Lattice thermal conductivity at 300 K: theory against experiment

TlGaTe2 (I4/mcm): calculated: Boltzmann equation in PBEsol 0.54 W/(m K); r2SCAN+rVV10 0.69 W/(m K) | expt.: 0.5 W/(m K) (thermal conductivity, TlSe type)
Ag3Ge5P6 (I-43m): calculated: Boltzmann equation in the hybrid HSE06, by the Boltzmann equation in HSE06 0.73 W/(m K) | expt.: 1.2 W/(m K) (thermal conductivity, 300 K, approximate, described as mainly lattice part)
breyite (CaSiO3) (P-1): calculated: r²SCAN 3 W/(m K); Boltzmann equation in r2SCAN 2.97 W/(m K) | expt.: 4.03 W/(m K) (thermal conductivity, wollastonite, polycrystal, 298 K)
Cu2GeS3 (Cc): calculated: Boltzmann equation in PET-MAD, on a structure that the potential relaxed and DFT didn't, by the Boltzmann equation in a learned potential 5.29 W/(m K) | expt.: 1.2 W/(m K) (thermal conductivity, polycrystal, 298 K)
hcp Hf (P63/mmc): calculated: r²SCAN 18 W/(m K) | expt.: 23.3 W/(m K) (thermal conductivity, hcp, 273 K, commercially pure, 0.2-3% Zr); 22 W/(m K) (thermal conductivity, hexagonal, 293 K); 22.2 W/(m K) (thermal conductivity, α, hcp, 323 K)
NaZnSb (P4/nmm): calculated: Boltzmann equation in PET-MAD (on a structure that the potential relaxed and DFT didn't), by the Boltzmann equation in a learned potential 1.5 W/(m K) | expt.: 1.5 W/(m K) (thermal conductivity, polycrystal, 100% dense, 295 K, less the electrons' part, total less Wiedemann-Franz part)
FeB-type TiSi (Pnma): calculated: r²SCAN 28 W/(m K) | expt.: 17.2 W/(m K) (thermal conductivity, 298 K); 16.8 W/(m K) (thermal conductivity, 293 K)
PbTiO3 (P4mm): calculated: Boltzmann equation in PET-OMat, on a structure that the potential relaxed and DFT didn't, by the Boltzmann equation in a learned potential 4.18 W/(m K) | expt.: 2 W/(m K) (thermal conductivity, single crystal); 5.03 W/(m K) (thermal conductivity, 300 K)